With GW (G0W0 from PBE), we obtain for GaAlAsP [I212121] a calculated bandgap energy of 2.03 eV.
With TPSS, we obtain for LaYO3 [C2/m] a calculated bandgap energy of 4.05 eV.
With GGA-PBE, we obtain for Ni2PdAu [Pmm2] a calculated bandgap energy of 0.00 eV.
Calculations on IGZO(11-20) [No. 160] (5.0 Å thick) with GGA-PBEsol yield a calculated bandgap energy of 1.19 eV. In experiments on bulk InGaZnO4 (phase not stated), the band gap is 3.4 eV.
Calculations on Pt2GeSi(110) [No. 99] (7.3 Å thick) with GGA-PBEsol yield a calculated bandgap energy of 0.00 eV.
With HSE06@PBE, we obtain for MoWSeTe3 [No. 25] (remark: doubtful: the step to a band edge, which was taken from another method's bands, may not hold here) a calculated bandgap energy of 1.12 eV.
Calculations on an atomically thin sheet of 3R-molybdenum diselenide [No. 160] (4 layers thick) with HSE06@PBE yield a calculated bandgap energy of 1.27 eV. When MoSe2 (R3m) is measured, the optical gap is 1.54 eV (nanostructure, 1 layer, photoluminescence).
With r²SCAN, we obtain for PdPt7Se8 [No. 6] a calculated bandgap energy of 0.19 eV.
Calculations on Ga3PAs2(010) [No. 44] (11.8 Å thick) with r²SCAN yield a calculated bandgap energy of 1.31 eV.
Calculations on rhombohedral germanium selenide with HSE06@PBE yield a calculated bandgap energy of 0.38 eV. In experiments on GeSe (Pnma), the band gap is 1.13 eV (single crystal, room-temperature absorption).
Calculations on Sn4C3Ge(11-20) [No. 160] (5.7 Å thick) with PBE+D3(BJ) yield a calculated bandgap energy of 0.00 eV.
Calculations on CdHgSSe(11-20) [No. 160] (4.2 Å thick) with HSE yield a calculated bandgap energy of 2.46 eV.